Simulation summary

| Formula | Space group | System | Functional | Remark | Result | measured |
|---|---|---|---|---|---|---|
| Zn2Sn2Sb3As | #5 | - | hybrid DFT (HSE06) | - | calculated least direct gap 0.47 eV; calculated band gap with spin-orbit coupling 0.28 eV | - |
| MgHg4S5 | #119 | - | r2SCAN+rVV10 | - | volume 24.9 Å³ per atom | - |
| HfZrN | Pmn21 | - | DFT (r2SCAN) | - | shear modulus 105 GPa; Young's modulus 266 GPa | - |
| GaAlSb2 | P-4m2 | - | r2SCAN+rVV10 | without LO-TO splitting | top optical phonon 333 cm⁻¹ | - |
| Ag6HgBr8 | Fm-3m | - | DFT (r2SCAN) | - | volume 25.8 Å³ per atom | - |
| double perovskite Ca2ScNbO6 | - | temperature: 300 | Boltzmann equation in r2SCAN | - | mean lattice thermal conductivity at 300 K by the Boltzmann equation in r2SCAN 5.00 W/(m K); lattice thermal conductivity in r2SCAN at 300 K in the worst direction 4.74 W/(m K); ratio of the best direction's lattice thermal conductivity to the worst's at 300 K by the Boltzmann equation in r2SCAN 1.11; mean width of the phonons, as a share of their frequency, at 300 K by the Boltzmann equation in r2SCAN 2.37 %; share of the lattice thermal conductivity that is tunnelling between modes at 300 K by the Boltzmann equation in r2SCAN 14.39 % | - |
| Ba2SrMoO6 | #14 | - | DFT (r2SCAN) | - | energy of formation -2.87 eV per atom | - |
| In8BiAs7 | F-43m | - | r2SCAN+rVV10 | - | bulk modulus 56 GPa | - |
| Bi4O7 | #2 | - | G0W0 with spin-orbit coupling | - | calculated band gap 2.35 eV | band gap = 1.82 eV (powder, UV-vis diffuse reflectance) |
| Nd2Ni2Cd | #127 | - | DFT (r2SCAN) | - | root-mean-square Fermi velocity 3.93 10⁵ m/s | - |
| Sr3Hg2 | #127 | - | r2SCAN, from the optical spectrum | - | plasma energy of the free electrons 2.96 eV | - |
| Tl4As2S5 | #8 | - | HSE06 with spin-orbit coupling | - | spin splitting at the conduction edge in HSE06 242 meV; band gap with spin-orbit coupling in HSE06 1.31 eV; spin splitting at the valence edge in HSE06 24 meV; excess of the least direct gap over the band gap with spin-orbit coupling in HSE06 0.35 eV; valley splitting of the valence edge in HSE06 0.000 meV | - |
| double perovskite NiMnSc2O6 | - | - | DFT (r2SCAN) | - | volume 9.8 Å³ per atom | - |
| Mo3CoB3 | #63 | - | DFT (r2SCAN) | - | density 8.84 g/cm³; energy above competing phases -5 meV/atom; cohesive energy 6.23 eV/atom; states at Fermi level 0.46 per eV per atom | - |
| HgCdPCl | Pna21 | - | HSE06 with spin-orbit coupling | - | excess of the least direct gap over the band gap by HSE06 with spin-orbit coupling 0.00 eV; narrowing of HSE06's band gap by spin-orbit coupling -0.01 eV | - |
| In4As3Te | #121 | - | Ziman's formula (on r2SCAN's electron-phonon coupling, with PBEsol's spin-orbit correction) | - | rise of the phonon-limited resistivity with temperature at 300 K in r2SCAN, with any correction for spin-orbit coupling 0.345 % per K | - |
| CdBeS2 | #33 | - | DFT (r2SCAN) | - | bulk modulus 76 GPa | - |
| K2PtAg3 | #166 | - | the bands' velocities (r2SCAN, with PBEsol's spin-orbit correction) | - | plasma energy in r2SCAN, with any correction for spin-orbit coupling 4.03 eV | - |
| Sr2CuTeO6 | #87 | - | r2SCAN+U | - | density 6.11 g/cm³; energy above competing phases -12 meV/atom | - |
| Li4CaZn2 | #166 | - | DFT (r2SCAN) | - | density 2.41 g/cm³; energy above competing phases 57 meV/atom; cohesive energy 1.70 eV/atom; states at Fermi level 0.40 per eV per atom | - |
| Ag2ZnSiTe4 | #82 | - | r2SCAN's bands fitted to HSE06's (with spin-orbit coupling) | - | band gap of the bands used, in HSE06 with spin-orbit coupling 1.33 eV | - |
| VAs6O12 | R-3 | - | DFT (r2SCAN) | - | shear modulus 15 GPa; Young's modulus 36 GPa | - |
| Sr2CuO2Cl | R-3m | - | DFT (r2SCAN) | - | energy of formation -2.38 eV per atom | - |
| La4AuTe3 | Cmmm | - | hybrid DFT (HSE06) | without scattering by electrons or spins, k-mesh untested; metallic, and in good metals electrons carry most of the heat; the lattice part leaves out scattering by electrons, so may be too high | lattice thermal conductivity along a at 300 K by the Boltzmann equation in HSE06 9.18 W/(m K); lattice thermal conductivity along b at 300 K by the Boltzmann equation in HSE06 9.13 W/(m K); lattice thermal conductivity along c at 300 K by the Boltzmann equation in HSE06 9.50 W/(m K); mean lattice thermal conductivity with one isotope of each element at 300 K by the Boltzmann equation in HSE06 9.41 W/(m K); lattice thermal conductivity in its best direction at 300 K by the Boltzmann equation in HSE06 9.50 W/(m K) | - |